Calculated properties

ZnO [P63mc] by rigid-ion Morse (force field) => mean atomic volume 12 Å³/atom
orthorhombic TaVO5 [Pnma, #62], -2.4% biaxial strain in the (001) plane by PET-OMat-S+D3(BJ) (machine-learned potential) => mean atomic volume 17 Å³/atom; vs experiment: unstrained TaVO5 (Pnma): volume 16.19 Å³/atom (diffraction)
Sb2Se3, sheet by PBEsol => conduction band minimum below the vacuum level 4.9 eV
orthorhombic PdPtS2 [Pmmm, #47], Pmmm order with 33% unlike pairs by LAK (remark: doubtful: it includes the strain energy of another functional's geometry) => formation enthalpy -0.6 eV atom⁻¹
orthorhombic CaCdAsI [Pmm2, #25], at 1 GPa by AM05 => mean atomic volume 37 Å³/atom
germanium (Ge) by PBE => mean atomic volume 24 Å³/atom; vs experiment: volume 22.64 Å³/atom (298 K, diffraction)
WGe2 [I4/mmm] by PBE+D3(BJ) => mean atomic volume 15 Å³/atom
tetragonal Hf2Ge [I4/mcm, #140], -1.5% biaxial strain in the (100) plane by PBE => mean atomic volume 19 Å³/atom